Calculated properties

Q: What does PBEsol give for cadmium monosulfide (CdS) (P6$_3$mc) (on the lattice of CdSe) (remark: without LO-TO splitting)?
A: The highest zone-center phonon frequency is 245 cm⁻¹.
Experiment gives CdS (F-43m) a highest zone-centre phonon of 246 cm⁻¹ (film, 4.1 nm, 100 K, in situ resonant Raman).

Q: What does PBEsol give for ScTa (Pmmn)?
A: The volume is 20 Å³ per atom.

Task: estimate the PBEsol result for TiVO$_4$ (I$\bar{4}$m2) (+2.25% biaxial strain in the (110) plane).
Answer: density of states within about 0.2 eV of the Fermi level 0.537 states/eV per atom, spin polarisation near the Fermi level 91.80 %, largest spin moment on one atom 0.939 μB, energy relative to the unstrained cell 6.585 meV/atom and mean in-plane stress, positive in tension 4.415 GPa

Task: estimate the r²SCAN result for TaNb$_2$VO$_{10}$ (Pm).
Answer: hole mass (harmonic mean over directions) 2.180 m_e

Task: estimate the PET-MAD-S 1.6 (machine-learned potential) result for HfPtSi (F$\bar{4}$3m).
Answer: shear modulus (Hill average) 67.89 GPa, Young's modulus (Hill average) 180.2 GPa, elastic constant C11 246.3 GPa, elastic constant C12 137.9 GPa, elastic constant C44 78.91 GPa and Poisson's ratio (Hill average) 0.327

Q: What does MACE-MPA-0 (machine-learned potential) give for NaTmO2 (I41/amd) (+1.5% biaxial strain in the (001) plane)?
A: The energy relative to the unstrained cell is 4.188 meV/atom and the mean in-plane stress, positive in tension is 3.297 GPa.

Q: What does PBE give for NbWSi$_4$ (C2/m) (+1.5% uniaxial strain along [010], other dimensions held)?
A: The density of states within about 0.2 eV of the Fermi level is 0.261 states/eV per atom, the energy relative to the unstrained cell is 2.896 meV/atom and the uniaxial stress, positive in tension is 4.536 GPa.

Task: estimate the LDA result for TiSnS$_4$ (P$\bar{3}$m1).
Answer: volume 20 Å³ per atom

Q: What does LDA give for Mn3PtN (R-3m) (+1% biaxial strain in the (10-10) plane)?
A: The density of states within about 0.4 eV of the Fermi level is 1.275 states/eV per atom and the largest spin moment on one atom is 1.862 μB.

Task: estimate the HSE06@PBE result for CdZnSn$_4$O$_{10}$ (Amm2) (-1% biaxial strain in the (010) plane).
Answer: calculated band gap 2.4 eV

Task: estimate the PBE result for HfTiN$_2$ (P4/mmm).
Answer: density of states within about 0.2 eV of the Fermi level 0.424 states/eV per atom and mean Fermi velocity 7.130 10⁵ m/s

Q: What does PBE+D3(BJ) give for indium(II) sulfide (InS) (P6$_3$/mmc) (started as NiAs type)?
A: The density of states at the Fermi level is 0.315 states/eV per atom, the mean Fermi velocity is 7.343 10⁵ m/s and the energy relative to the P63/mmc structure is 104.2 meV/atom.

Task: estimate the SevenNet-0 (machine-learned potential) result for Mg$_3$Cd$_4$HgSe$_8$ (Pm) (-2% biaxial strain in the (010) plane).
Answer: energy relative to the unstrained cell 4.280 meV/atom and mean in-plane stress, positive in tension -1.140 GPa

Task: estimate the PBE result for HfW$_3$Se$_8$ (P1).
Answer: density of states within about 0.4 eV of the Fermi level 0.518 states/eV per atom

Q: What does PBE give for Te$_2$MoO$_9$ (Cmmm) (remark: doubtful: the gap is so narrow that the bands may be inverted)?
A: The mean electron effective mass is 0.35 electron masses.

Q: What does GFN1-xTB (tight binding) give for GaB5N4P2 (Cm) (at 1 GPa)?
A: The volume is 12 Å³ per atom.

Task: estimate the rSCAN result for A15 Nb$_3$Si (at 2 GPa).
Answer: density of states within about 0.2 eV of the Fermi level 1.263 states/eV per atom

Task: estimate the PBEsol result for Co$_3$Al$_5$ (Pm) (-2% biaxial strain in the (001) plane).
Answer: density of states within about 0.2 eV of the Fermi level 0.591 states/eV per atom and mean in-plane stress, positive in tension -6.725 GPa

Q: What does PBE give for PbSrHf$_2$O$_6$ (Pmm2)?
A: The volume is 15 Å³ per atom.

Q: What does PBEsol give for Al3NPSb (P3m1) (+1.5% uniaxial strain along [11-20])?
A: The volume is 19 Å³ per atom.

Task: estimate the r²SCAN result for spinel CoNi$_2$O$_4$ (Fd$\bar{3}$m).
Answer: net magnetic moment 0.0 μB per atom

Task: estimate the optB88-vdW result for cubic perovskite YAlO3 (Pm-3m).
Answer: formation energy -3.6 eV per atom
When YAlO3 (perovskite, Pnma) is measured, the formation enthalpy is -1813.4 kJ/mol (298 K).

Q: What does PBE give for Cd$_6$S$_3$Se$_2$Te (P3m1)?
A: The formation energy is -0.6 eV per atom.

Task: estimate the LDA result for SiGe (R-3m).
Answer: volume 21 Å³ per atom